At the r²SCAN level, NbNaO$_{3}$ (R3c, rhombohedral) shows a hydrostatic charge constant (d$_{h}$) of 13.9 pC/N, a minimum principal converse piezoelectric coefficient d with the field along the polar axis of -0.9 pC/N, a largest shear piezoelectric strain constant of 172.4 pC/N and a maximum thickness-shear electromechanical coupling coefficient k² of 65.2 %.

According to r2SCAN+U, Ba2U3O11 (Cm) has a calculated minimum vertical gap between the valence and conduction bands of 2.51 eV.

According to r²SCAN, the (231) surface of PtZn4 (I4/m) has a surface energy of 1.07 J m⁻².

At the G0W0 from r2SCAN (with r2SCAN's spin-orbit coupling added) level, W$_{4}$Li$_{2}$O$_{8}$I$_{3}$Br$_{7}$ (P-1, triclinic) shows a minimum vertical band gap from one-shot GW with spin-orbit coupling of 1.20 eV and a calculated minimum direct gap minus fundamental gap from G0W0 with spin-orbit coupling of 0.00 eV.

At the GGA-PBEsol level, FeK$_{2}$O$_{4}$ (Pnma, orthorhombic) (compare: mixture) shows a PBEsol equilibrium volume of 16.16 A^3/atom, a formation energy calculated with the PBEsol functional of -1.484 eV per atom and a PBEsol max. site moment of 1.16 Bohr magnetons. In experiments on it, the formation enthalpy is -1027 kJ/mol.

According to r2SCAN+rVV10, Th(CN2)2 (Fddd) has a total IR intensity per unit volume between 1800 and 2500 cm⁻¹ of 108.62 km/mol per Å³.

At the r²SCAN level, Hf$_{3}$P$_{4}$ (111) (I-43d, cubic) shows a surface energy of 1.16 J m⁻².

At the DD-r2SCANH with spin-orbit coupling level, Mg$_{3}$GeSb$_{4}$B$_{4}$F$_{34}$ (P1, triclinic) shows a calculated bandgap of 8.49 eV.

At the r2SCAN0 level, cubic perovskite BaSiO3 (Pm-3m) shows a calculated bandgap of 4.70 eV.

At the HSE level, wurtzite BeS (P63mc) shows a calculated minimum vertical gap between the valence and conduction bands of 6.20 eV.

According to r²SCAN, Li4CaC18As (P3m1) has a formation energy of -0.16 eV per atom.

According to r²SCAN, half-Heusler SnPtTi (temperature: 300) has a lattice contribution to the c-axis thermal conductivity at room temperature from Boltzmann transport theory at the r2SCAN level of 18.92 W m⁻¹ K⁻¹ and a lattice thermal conductivity enhancement on isotopic purification at room temperature (r2SCAN) of 2.7 %.

At the r²SCAN level, Cs3RbPb2Si2 (P-42c) shows a r2SCAN-BTE κ$_{l}$ ∥ a at room temperature of 0.16 W m⁻¹ K⁻¹, a lattice thermal conductivity along the b axis at room temperature (BTE, r2SCAN) of 0.16 W m⁻¹ K⁻¹, a lattice contribution to the c-axis thermal conductivity at room temperature from Boltzmann transport theory at the r2SCAN level of 0.15 W m⁻¹ K⁻¹, a r2SCAN BTE mean free path Λ$_{50}$ at 50% thermal conductivity accumulation at room temperature of 14.6 nm, an isotopically pure average lattice thermal conductivity at room temperature (r2SCAN, BTE) of 0.16 W m⁻¹ K⁻¹ and a Γ$_{4ph}$/Γ$_{total}$ of heat-carrying phonons at room temperature (r2SCAN, BTE) of 12.6 %.

According to PBEsol, with the gap widened to HSE06's, half-Heusler PdZrGe (F-43m, cubic) (carriers: holes) has an optical dielectric constant ε$_{∞}$ with the gap opened to match HSE06 of 18.2 and a static dielectric constant with the band gap corrected to the HSE06 value of 21.8.

At the r²SCAN level, stannite ZnCu$_{2}$SiSe$_{4}$ shows a formation energy of -0.49 eV per atom.

According to r²SCAN, AlSi3C3N (P3m1) has a magnetic moment per atom of 0.00 μB per atom.

According to r2SCAN+U, 3R-FeCuO$_{2}$ has a ρ$_{calc}$ of 5.50 g cm⁻³ and an E$_{compound}$ − E$_{competing}$ phases of 12 meV atom⁻¹. Measurements on it find a density of 5.41 g/cm³ (delafossite).

At the r²SCAN level, PdH (Pbam, orthorhombic) shows a ρ$_{calc}$ of 9.56 g cm⁻³, an E$_{compound}$ − E$_{competing}$ phases of 28 meV atom⁻¹, a cohesive energy of 3.30 eV per atom and a DOS at the Fermi level of 0.21 per eV per atom. When PdH (Fm-3m) is measured, the cohesive energy is 3.29 eV per atom.

According to r²SCAN, Au$_{4}$CaBa (P6/mmm, hexagonal) has a B$_{0}$ of 61 GPa.

At the r²SCAN level, kesterite ZnCu$_{2}$SiTe$_{4}$ (temperature: 300) shows a lattice contribution to the c-axis thermal conductivity at room temperature from Boltzmann transport theory at the r2SCAN level of 7.74 W m⁻¹ K⁻¹.

At the r2SCAN+rVV10 level, NOF$_{3}$ (20-1) (P2$_{1}$/c, monoclinic) shows a surface energy of 0.10 J m⁻².

According to r²SCAN, Al$_{2}$TeO$_{6}$ (010) (Pbcn, orthorhombic) has a surface energy of 1.49 J m⁻².

At the r²SCAN level, NiPd2GaTe2 (P63/mmc) shows a r2SCAN resistivity of a square wire of width 8 nm at room temperature of 33.2 μΩ·cm.

At the r²SCAN level, Mg$_{6}$TlNaS$_{8}$ (Fm-3m, cubic) shows a mean atomic volume of 18.6 A^3/atom.

According to Boltzmann equation in the hybrid HSE06, Sn$_{3}$Ca$_{2}$O$_{8}$ (C2/m, monoclinic) has a relative weight of the Wigner coherence term in κ$_{lat}$ at room temperature (BTE with the HSE06 hybrid functional) of 4.44 %, a max-to-min anisotropy ratio of the phonon thermal conductivity at room temperature from HSE06 BTE calculations of 5.01, a κ$_{L}$ along the lowest-κ direction at room temperature (HSE06, BTE) of 3.27 W m⁻¹ K⁻¹, an average phonon linewidth as a percentage of frequency at room temperature from a BTE calculation at the HSE06 level of 1.62 % and a Tr(κ$_{ph}$)/3 at room temperature at the HSE06 level of 8.6 W m⁻¹ K⁻¹.

According to r²SCAN, BiNaCl$_{4}$ (P2$_{1}$/c, monoclinic) has a magnetic moment per atom of 0.00 μB per atom.

According to r2SCAN+rVV10, LaSr$_{3}$Ge$_{4}$O$_{12}$ (Im-3m, cubic) has a B$_{0}$ of 191 GPa.

At the linear response in r2SCAN level, Be$_{15}$Cu$_{2}$Ti$_{2}$ (R-3m, rhombohedral) shows an electron-phonon coupling constant λ (r2SCAN) of 0.28.

According to r²SCAN, AlCu$_{3}$ (20-21) (P6$_{3}$/mmc, hexagonal) has a work function of 4.76 eV.

At the Boltzmann equation in r2SCAN+rVV10 level, Sn$_{2}$CuIr$_{2}$ZrHfLi (R3m, rhombohedral) (temperature: 300) shows a mean κ$_{lat}$ at room temperature obtained by solving the phonon Boltzmann equation with r2SCAN force constants of 1.11 W m⁻¹ K⁻¹, a smallest eigenvalue of the κ$_{L}$ tensor at room temperature (r2SCAN-BTE) of 1.10 W m⁻¹ K⁻¹, a ratio of maximum to minimum directional lattice thermal conductivity at room temperature from the Boltzmann transport equation with the r2SCAN functional of 1.03, an average frequency-normalised phonon linewidth at room temperature (Boltzmann transport, r2SCAN) of 6.51 % and a fractional contribution of intermode tunnelling to κ$_{ph}$ at room temperature from the phonon Boltzmann equation in r2SCAN of 25.59 %.

According to HSE, Ti$_{2}$SrBaO$_{6}$ (P4/mmm, tetragonal) has a calculated minimum vertical gap between the valence and conduction bands of 3.52 eV, a ρ$_{calc}$ of 5.68 g cm⁻³ and an E$_{compound}$ − E$_{competing}$ phases of 6 meV atom⁻¹. Experimentally, Ti2SrBaO6 (alloy, Pm-3m) has a smallest direct gap of 3.96 eV (film, optical transmittance).

According to GGA-PBEsol, BeNi$_{2}$Si (Fm-3m, cubic) has a formation energy of -0.59 eV per atom.